DFT results

Within HSE, MoTiSe2Te2 in P3m1 (at 1.5 GPa) is found to have a calculated band gap of 0.00 eV.
Pd2Pt2Cu in Cmcm was studied in HSEsol, where its calculated band gap equals 0.00 eV.
Nb4Ni3Ir5 in Pm was studied in DFT-LDA, where its calculated band gap equals 0.00 eV.
When CaMoO4 (I41/a) is measured, the band gap is 3.87 eV (powder, optical band gap). Within DFT-LDA, powellite (calcium molybdate) is found to have a calculated band gap of 3.27 eV.
Si2H2Cl4 in P21/c was studied in HISS, where its calculated band gap equals 6.43 eV.
C4H3BrN2 in P21/c was studied in HSE06+D3(BJ), where its calculated band gap equals 4.49 eV.
Within DD-r²SCANH, C14H4S12 in P-1 is found to have a calculated band gap of 2.70 eV.
Al4BP5 in R3m was studied in optB88-vdW, where its calculated band gap equals 1.16 eV.
Within evGW0@r²SCAN, SrCu6F8 in R-3 (+2.25% biaxial strain in the (0001) plane) is found to have a calculated band gap of 1.91 eV.
Within HSE, MnNi5Al in P4/mmm (remark: not the ground state; doubtful: it relaxed to a cell whose proportions differ from the given one's by over 8%) is found to have a calculated band gap of 0.00 eV.
Within r²SCANh, C16H8N2 in P-1 (at 1.5 GPa) is found to have a calculated band gap of 1.98 eV.
Within r²SCAN, Hf2ZnNi3Al2 in P3m1 is found to have a calculated band gap of 0.00 eV.
Within mTASK, Nb3MnFe2 in P4/mmm is found to have a calculated band gap of 0.00 eV.
Experimentally, Mg0.5Zn0.5O (alloy) has a band gap of 4.5 eV (film, metastable solid solution). MgZnO2 in Cm (-0.8% biaxial strain in the (001) plane) was studied in GGA-PBEsol, where its calculated band gap equals 1.76 eV.
Within HSE, Na4GaBr5 in C2/m is found to have a calculated band gap of 4.31 eV.
Al3N2P in Cmc21 (on the lattice of Ga3N2P) was studied in evGW0@PBEsol, where its calculated band gap equals 3.92 eV.